DFT results

Formula  Space group  Case  experiment  Method  Formation energy [eV per atom]
Pd7Se2  P21/c  -  -  DFT-r2SCAN  -0.17
Ba2LaTaO6  C2/m  -  -  DFT-r2SCAN  -3.39
RhTi7Si8O28  C2  -  -  r²SCAN+U  -3.00
Zr2C (dizirconium carbide)  P-3m1  -  -  DFT-PBEsol  -0.64
CrSn7O16  C2  -  -  r²SCANh  -1.85
tetragonal copper nitroprusside (CuFe(NO)(CN)5)  -  -  -  r²SCAN+rVV10  0.35
AgMn4O8  Cm  -  -  DFT-HSE06  -1.53
Sc2GaTe  Cmcm  -  -  DFT-PBEsol  -0.95
U2Ru2Sn  P4/mbm  spin polarization neglected  -  DFT-r2SCAN  -0.29
SrZr(BO3)2  R-3  -  -  DFT-r2SCAN  -3.17
BaNb2O6 (barium metaniobate)  Pmma  -  -  r²SCANh  -3.10
Sr2PbO4 (strontium orthoplumbate)  Pbam  -  formation enthalpy -1565 kJ/mol (powder, 298.15 K, isoperibol solution calorimetry in 6M HCl)  DFT-r2SCAN  -2.27
Nb5Te2  I4/mmm  -  -  rev-vdW-DF2  -0.22
CuMg7Sc16O32  P-43m  -  -  r²SCAN0  -3.55
NaSnN  P63mc  -  -  HSE06+D3  -0.19
Mg2Cu3Zn  P63/mmc  -  -  DFT-r2SCAN  -0.17